First-principles data

Calculations on CuSbTeSe (P63mc) with HSE06 yield a theoretical electronic band gap of 1.1 eV.
With HSE06, we obtain for BaSr2Ge3O9 (P-1) a theoretical electronic band gap of 5.1 eV.
With r2SCAN+D4, we obtain for Sb8Se3 (R-3m) a theoretical electronic band gap of 0.0 eV.
Calculations on LaMg2NbN4 (Pnma) with DD-RSH-CAM with spin-orbit coupling yield a theoretical electronic band gap of 3.6 eV.
With HSE06, we obtain for CaNb2O4 (Pbcm) a theoretical electronic band gap of 2.2 eV.
With HSE06, we obtain for Na4Ni2Si23 (P42/mmc) a theoretical electronic band gap of 0.0 eV.
With DD-r2SCANH with spin-orbit coupling, we obtain for HfSnO4 (C2/c) a theoretical electronic band gap of 5.8 eV.
Calculations on CuZn2ScO4 (P-3m1) with HSE06 yield a theoretical electronic band gap of 2.8 eV.
With HSE06, we obtain for HgIn2O4 (Fd-3m) a theoretical electronic band gap of 1.7 eV.
Calculations on ordered Ta0.5Nb0.5Co3 (Fm-3m) with r2SCAN yield a theoretical electronic band gap of 0.0 eV.
With r2SCAN, we obtain for RaPo (Fm-3m) a theoretical electronic band gap of 2.1 eV.
With HSE06, we obtain for PbPoS3 (R3c) a theoretical electronic band gap of 1.2 eV.
With r2SCAN+rVV10, we obtain for BaSnGePN5 (P212121) a theoretical electronic band gap of 2.1 eV.
Measurements on MgWO4 (wolframite, monoclinic, P2/c) find a band gap of 4.06 eV. With r2SCANh, we obtain for MgWO4 (C2/m) a theoretical electronic band gap of 5.7 eV.
Calculations on Cu3NiPd2O6 (I4122) with HSE06 yield a theoretical electronic band gap of 2.9 eV.
Calculations on AlTaO4 (Pbcn) with HSE06 yield a theoretical electronic band gap of 5.0 eV.
Calculations on LiBiCl4 (I41/a) with an optimally tuned hybrid with spin-orbit coupling yield a theoretical electronic band gap of 4.7 eV.
Experiment gives Si0.5Ge0.5 (alloy, amorphous) an optical gap of 1.43 eV (film, hydrogenated a-Si,Ge:H, about 50 at.% Ge, magnetron sputtered, Tauc plot). Calculations on wurtzite GeSi (P63mc) with DD-RSH-CAM with spin-orbit coupling yield a theoretical electronic band gap of 0.8 eV.
With r2SCAN+rVV10, we obtain for Nb6PtAs (Pm-3) a theoretical electronic band gap of 0.0 eV.
Measurements on Al0.5Ga1.5O3 (alloy, monoclinic beta, C2/m) find a band gap of 5.15 eV (film, XPS energy loss onset). Calculations on Ga3AlO6 (P-1) with HSE06 yield a theoretical electronic band gap of 4.6 eV.
With r2SCAN+U, we obtain for VO2F (Cmc21) a theoretical electronic band gap of 1.7 eV.
With DD-r2SCANH with spin-orbit coupling, we obtain for MgAl3GeN5 (C2221) a theoretical electronic band gap of 5.5 eV.
Calculations on IrPTe (P213) with HSE06 yield a theoretical electronic band gap of 1.5 eV.
With HSE06, we obtain for CuB4As3S2 (I-4m2) a theoretical electronic band gap of 1.2 eV.